Computed values

Crystal, Symmetry, Functional, Result, experiment
ordered inverse spinel magnesium indate, No. 91, hybrid DFT (HSE06), calculated direct band gap 3.07 eV, -
zinc telluride (ZnTe), No. 186, DFT (r2SCAN), calculated direct band gap 1.81 eV, "ZnTe (zincblende, F-43m): band gap = 2.3 eV"
Sn4GeTe4Se, No. 160, hybrid DFT (HSE06), calculated direct band gap 0.45 eV, -
Ga2ZnGeN4, No. 31, HSE06+D3, calculated direct band gap 3.41 eV; calculated band gap in the presence of spin-orbit coupling 3.41 eV; mass density 6.23 g/cm³; energy above the lowest-energy combination of other phases -1 meV per atom, "Ga2ZnGeN4 (alloy, P63mc): band gap = 3.02 eV"
Ca3SrO4, No. 221, hybrid DFT (HSE06), calculated direct band gap 5.02 eV; calculated band gap in the presence of spin-orbit coupling 4.98 eV; mass density 3.83 g/cm³; energy above the lowest-energy combination of other phases 41 meV per atom, -
Ag3LaS3, No. 148, hybrid DFT (HSE06), calculated direct band gap 2.25 eV, -
Mn2NaCl6, No. 12, hybrid DFT (HSE06), calculated direct band gap 0.69 eV, -
BaMo2O4(PO4)2, P21/c, hybrid DFT (HSE06), calculated direct band gap 4.55 eV; calculated band gap in the presence of spin-orbit coupling 4.48 eV, -
HfY2O5, No. 63, hybrid DFT (HSE06), calculated direct band gap 5.94 eV, -
Bi2TeS2, No. 166, HSE06+D3, calculated direct band gap 1.77 eV; calculated band gap in the presence of spin-orbit coupling 0.54 eV; mass density 7.40 g/cm³; energy above the lowest-energy combination of other phases 93 meV per atom, -
mercury(II) orthoarsenate (Hg3(AsO4)2), No. 64, hybrid DFT (HSE06), calculated direct band gap 2.57 eV; mass density 7.32 g/cm³; energy above the lowest-energy combination of other phases 62 meV per atom, -
Ta4K2O11, No. 167, r2SCANh, calculated direct band gap 4.87 eV; calculated band gap in the presence of spin-orbit coupling 4.58 eV; mass density 7.76 g/cm³; energy above the lowest-energy combination of other phases -17 meV per atom, -
tetragonal barium dioxide, -, PBE0, calculated direct band gap 4.48 eV; mass density 5.67 g/cm³; energy above the lowest-energy combination of other phases -207 meV per atom, density = 5.43 g/cm³ (tetragonal)
BaMnAsF, P4/nmm, hybrid DFT (HSE06), calculated direct band gap 1.86 eV, -
Ac6IrO12, R-3, hybrid DFT (HSE06), calculated direct band gap 2.31 eV; calculated band gap in the presence of spin-orbit coupling 2.02 eV, -
CdAg2SiTeSe3, No. 8, r2SCANh, calculated direct band gap 1.30 eV; calculated band gap in the presence of spin-orbit coupling 1.21 eV; mass density 5.54 g/cm³; energy above the lowest-energy combination of other phases 45 meV per atom, -